[vdW-DF3-opt2] ordered Mg0.5Cd0.5Se (space group P4/mmm, no. 123): calculated bandgap energy = 0.00 eV
[r²SCAN50] SnW2S3Se3 (space group Cm, no. 8), -0.8% biaxial strain in the (001) plane: calculated bandgap energy = 2.69 eV
[evGW0@r²SCAN] GaAg2NaCl6 (space group R3, no. 146): calculated bandgap energy = 4.67 eV
[N12-SX] TlGaCu2S4 (space group I-42m, no. 121): calculated bandgap energy = 0.61 eV
[OFR2] Au2Pd3Sr (space group Cmmm, no. 65): calculated bandgap energy = 0.00 eV
[DFT-PBEsol] Sc3CPb (space group Pm-3m, no. 221): calculated bandgap energy = 0.00 eV
[DFT-PBEsol] Ta3Si4 (space group I4/mmm, no. 139): calculated bandgap energy = 0.00 eV
[GW (G₀W₀@PBEsol)] AgLi4Cl5 (space group R3m, no. 160), -1% uniaxial strain along [1-100]: calculated bandgap energy = 4.89 eV
[rev-vdW-DF2] Hf2GeN (space group P6_3/mmc, no. 194), -1.2% biaxial strain in the (0001) plane: calculated bandgap energy = 0.00 eV
[mTASK] Ti2Mg2SrO7 (space group Imm2, no. 44): calculated bandgap energy = 3.30 eV
[PBEsol+SOC] Co3FeCe2P4 (space group C222, no. 21): calculated bandgap energy = 0.00 eV
[hybrid DFT (HSE06)] ordered In0.5Al0.5N (space group R-3m, no. 166): calculated bandgap energy = 3.11 eV; vs experiment: In0.5Al0.5N (alloy, wurtzite, P63mc): optical gap 2.56 eV (film, sputtered on sapphire, degenerate n-type 10^20-10^21 cm-3, Burstein-Moss shifted)
[hybrid DFT (HSE06)] CaCN2 (space group C2/m, no. 12): calculated bandgap energy = 4.87 eV
[BEEF-vdW] MgCd5S6 (space group Cm), -3.6% biaxial strain in the (010) plane: calculated bandgap energy = 1.37 eV
[DSH] CdCN2 (space group R-3m, no. 166), +1.2% shear strain between [11-20] and [1-100]: calculated bandgap energy = 4.50 eV
[GW (G₀W₀@PBEsol)] L12 Al3Ta: calculated bandgap energy = 0.00 eV; vs experiment: Al3Ta (I4/mmm): band gap 0 eV (metallic, no gap)
[vdW-DF3-opt2] Nb2MgO6 (space group Amm2, no. 38): calculated bandgap energy = 3.49 eV; vs experiment: Nb2MgO6 (Pbcn): optical gap 4.2 eV (single crystal, 15 K, optical absorption edge)
[sX-LDA] Cu2MgSiS2TeSe (space group P1, no. 1): calculated bandgap energy = 1.92 eV
[CAM-B3LYP] Rb2CsPF6 (space group R3, no. 146): calculated bandgap energy = 9.02 eV
[optB86b-vdW] Ga4AsSb3 (space group Amm2): calculated bandgap energy = 0.00 eV; vs experiment: GaAs0.25Sb0.75 (alloy, F-43m): band gap 0.68 eV (polycrystal, 300 K, optical)
[DFT (r2SCAN)] Sn4Si3C (space group P3m1, no. 156), +2.25% biaxial strain in the (0001) plane, other dimensions held: calculated bandgap energy = 0.00 eV
[DFT-PBEsol] B2 PdAl (space group Pm-3m), +1.2% biaxial strain in the (001) plane: calculated bandgap energy = 0.00 eV
[hybrid DFT (HSE06)] half-Heusler NiLuSb, at 4 GPa: calculated bandgap energy = 0.38 eV
[hybrid DFT (HSE06)] Zr3Sc3Ru2Pd4 (space group I4/mmm), +1.6% biaxial strain in the (110) plane: calculated bandgap energy = 0.00 eV
[DFT-PBEsol] CuAu2Mo (space group P4/mmm, no. 123): calculated bandgap energy = 0.00 eV
[DFT (LDA)] SiP (space group R3m, no. 160): calculated bandgap energy = 0.00 eV; vs experiment: SiP (Cmc21): band gap 1.71 eV
[DFT (LDA)] L12 Ni3Fe (space group Pm-3m), -2% uniaxial strain along [110]: calculated bandgap energy = 0.00 eV
[DFT (r2SCAN)] ordered Ga1.5Al0.5PBi (space group R3m, no. 160): calculated bandgap energy = 0.00 eV
[DFT-PBEsol] Ga2B5As2Sb5 (space group R3m, no. 160): calculated bandgap energy = 0.00 eV
[HISS] SnSrO3 (space group R-3, no. 148): calculated bandgap energy = 5.43 eV; vs experiment: SnSrO3 (Pnma): optical gap 3.88 eV (298 K, direct allowed transition, undoped, UV-visible absorption)
[rSCAN] Cu3Co2Pt (space group P-6m2, no. 187): calculated bandgap energy = 0.00 eV
[PBEsol+DMFT] CuNa5O4 (space group C2/m, no. 12): calculated bandgap energy = 1.98 eV